Calculated properties

[LDA] SnMo₂Se₆ (Cm): density of states within about 0.2 eV of the Fermi level = 0.330 states/eV per atom
[PBE0-1/3] cubic antiperovskite SnBa₃O, under biaxial strain of +2.4% in the (110) plane: volume = 33.9 Å³/atom [measured: unstrained SnBa3O (Pm-3m): volume = 32.34 Å³/atom (diffraction)]
[r2SCAN] Al₂PtPdLa₄ (Pmm2): density of states within about 0.2 eV of the Fermi level = 1.102 states/eV per atom
[r2SCAN] Sc₂SiO₅ (Pnma): formation energy = -3.55 eV/atom